Calculated properties

compound; symmetry; method; remark; volume [Å3/atom]; measured
LaThZn; Ima2, No. 46; PBEsol; -; 26.1; -
InGa2P2As; Imm2, No. 44; PBEsol; -; 22.6; -
NiPO3; C2/m, No. 12; rev-vdW-DF2; not the ground state; 10.6; -
CoPdNi; I4mm, No. 107; MACE-MPA-0 (machine-learned potential); -; 12.6; -
PdCd3; Pm-3m, No. 221; PBEsol; -; 18.1; -
Cd3ZnTe3Se; R3m; PET-OMAD-S (machine-learned potential); -; 31.0; -
Cd4HgTe3Se2; Imm2; Stillinger-Weber (force field); -; 31.4; -
TiTaAgAl3; Amm2, No. 38; PBE; -; 16.6; -
Al2CS; R3m, No. 160; PBE; -; 15.7; -
titanium(IV) oxide-II; -; Buckingham (force field); -; 10.0; TiO2 (P42/mnm): volume 10.41 Å³/atom (diffraction)
CsK; Pm-3m, No. 221; r²SCAN; -; 98.1; -
zincblende cadmium(II) telluride; -; LDA; -; 33.1; volume 34.01 Å³/atom (diffraction)
GaAlS3; Cm; PET-OMAD-S (machine-learned potential); -; 18.8; -
Pb3Sn3S3TeSe2; Cm, No. 8; SevenNet-0 (machine-learned potential); -; 28.5; -
rocksalt scandium(III) nitride; -; r²SCAN; -; 11.4; volume 10.94 Å³/atom (diffraction)
CdBiO2Br; P21/m, No. 11; revPBE; -; 23.5; -